{"compound": "hexagonal Hg₃AsS₄Cl", "space_group": "#186", "method": "HSE06+D3", "lattice parameter a [Å]": 7.440, "unit-cell edge length c [Å]": 8.760, "measured": "a = 7.45, c = 9.022 Å (single crystal, 293 K, single-crystal X-ray diffraction)"}
{"compound": "cotunnite-type BaBr₂", "method": "r²SCAN+rVV10", "lattice parameter a [Å]": 8.232, "b-axis lattice constant [Å]": 4.932, "unit-cell edge length c [Å]": 9.921, "measured": "a = 8.276, b = 4.956, c = 9.919 Å (quoted from Brackett et al., on the paper's own axes)"}
{"compound": "ZrSiO4", "space_group": "I41/amd", "method": "MS2", "lattice parameter a [Å]": 6.626, "unit-cell edge length c [Å]": 5.977, "measured": "a = 6.606, c = 5.98 Å (single crystal)"}
{"compound": "orthorhombic Bi₂I₄O₁₃", "space_group": "#19", "method": "DFT-PBEsol", "lattice parameter a [Å]": 5.676, "b-axis lattice constant [Å]": 12.283, "unit-cell edge length c [Å]": 16.837, "measured": "a = 5.683, b = 12.394, c = 16.849 Å (163 K, diffraction, on the paper's own axes)"}
{"compound": "antifluorite Mg₂Si", "method": "DFT-PBE", "lattice parameter a [Å]": 6.364, "measured": "a = 6.35 Å (cF12)"}
{"compound": "Na2B8O13", "space_group": "P21/c", "method": "rVV10", "lattice parameter a [Å]": 8.372, "b-axis lattice constant [Å]": 17.830, "unit-cell edge length c [Å]": 6.519, "β angle [deg]": 98.09}
{"compound": "argyrodite-type Ag₈SiS₆", "space_group": "#33", "method": "AM05", "remark": "it relaxed far from the starting structure", "lattice parameter a [Å]": 14.836, "b-axis lattice constant [Å]": 7.440, "unit-cell edge length c [Å]": 10.430, "measured": "a = 15.058, b = 7.436, c = 10.541 Å (298 K, powder XRD, on the paper's own axes)"}
{"compound": "corundum-type Mg₄Nb₂O₉", "method": "r²SCAN+D4", "lattice parameter a [Å]": 5.147, "unit-cell edge length c [Å]": 13.971, "measured": "a = 5.171 Å (Nb2Mn4O9 type)"}
{"compound": "forsterite (Mg₂SiO₄)", "method": "SCAN", "lattice parameter a [Å]": 10.146, "b-axis lattice constant [Å]": 5.946, "unit-cell edge length c [Å]": 4.736, "measured": "a = 10.198, b = 5.979, c = 4.749 Å (diffraction, on the paper's own axes)"}
{"compound": "rhombohedral VCl₃", "space_group": "#148", "method": "HSEsol", "lattice parameter a [Å]": 6.055, "unit-cell edge length c [Å]": 18.899, "measured": "a = 6.012 Å (BiI3 type)"}
{"compound": "triclinic Cs₂In₂(Te₄O₁₀)(TeO₃)₂", "space_group": "#2", "method": "vdW-DF-cx", "lattice parameter a [Å]": 5.813, "b-axis lattice constant [Å]": 7.759, "unit-cell edge length c [Å]": 11.193, "unit-cell parameter α [deg]": 79.13, "β angle [deg]": 89.47, "γ [deg]": 69.46}
{"compound": "PrAs", "space_group": "Fm-3m", "method": "SCAN", "lattice parameter a [Å]": 6.078, "measured": "a = 6 Å (NaCl type (B1))"}
{"compound": "orthorhombic AgNbO₃", "space_group": "#57", "method": "LAK", "lattice parameter a [Å]": 5.679, "b-axis lattice constant [Å]": 5.751, "unit-cell edge length c [Å]": 15.654, "measured": "a = 5.547, b = 5.604, c = 15.642 Å (polycrystal, 295 K, on the paper's own axes)"}
{"compound": "magnetite (Fe₃O₄)", "space_group": "#227", "method": "r²SCANh", "lattice parameter a [Å]": 8.381, "measured": "a = 8.37 Å (inverse spinel, X-ray diffraction)"}
{"compound": "CrCl2", "space_group": "Pnnm", "method": "r²SCAN+D4", "lattice parameter a [Å]": 5.925, "b-axis lattice constant [Å]": 6.593, "unit-cell edge length c [Å]": 3.440, "measured": "a = 5.974, b = 6.624, c = 3.488 Å (diffraction, on the paper's own axes)"}
{"compound": "rhombohedral LiBaB₉O₁₅", "space_group": "#167", "method": "DFT-PBEsol", "lattice parameter a [Å]": 10.989, "unit-cell edge length c [Å]": 17.182, "measured": "a = 10.982, c = 17.067 Å (diffraction)"}
{"compound": "orthorhombic Ag₂SO₄", "space_group": "#70", "method": "LAK", "lattice parameter a [Å]": 5.821, "b-axis lattice constant [Å]": 10.613, "unit-cell edge length c [Å]": 12.780, "measured": "a = 5.82 Å (oF56, on the paper's own axes)"}
{"compound": "rock-salt CrN", "space_group": "#225", "method": "LAK", "lattice parameter a [Å]": 4.190, "measured": "a = 4.149 Å (face centred cubic)"}
{"compound": "Al", "method": "SCAN", "lattice parameter a [Å]": 4.004, "measured": "a = 4.04 Å (fcc, 298 K)"}
{"compound": "orthorhombic Na₂Ga₂GeS₆", "space_group": "#43", "method": "optB86b-vdW", "lattice parameter a [Å]": 12.648, "b-axis lattice constant [Å]": 22.536, "unit-cell edge length c [Å]": 7.243, "measured": "a = 12.405, b = 22.73, c = 7.274 Å (single crystal, 293 K, single-crystal X-ray diffraction, on the paper's own axes)"}
{"compound": "cubic YbTe", "space_group": "#225", "method": "DFT-r2SCAN", "lattice parameter a [Å]": 6.271, "measured": "a = 6.353 Å (NaCl type)"}
{"compound": "tetragonal U₃Si", "method": "r²SCAN+rVV10", "lattice parameter a [Å]": 5.940, "unit-cell edge length c [Å]": 8.524, "measured": "a = 6.017, c = 8.679 Å (body-centered tetragonal, X-ray diffraction)"}
{"compound": "InAlP2", "space_group": "I-42d", "method": "DFT-PBE", "lattice parameter a [Å]": 5.730, "unit-cell edge length c [Å]": 11.406}
{"compound": "orthorhombic EuGa₂Se₄", "space_group": "#70", "method": "r²SCAN+rVV10", "lattice parameter a [Å]": 12.751, "b-axis lattice constant [Å]": 21.216, "unit-cell edge length c [Å]": 21.424, "measured": "a = 12.736, b = 21.336, c = 21.579 Å (diffraction, on the paper's own axes)"}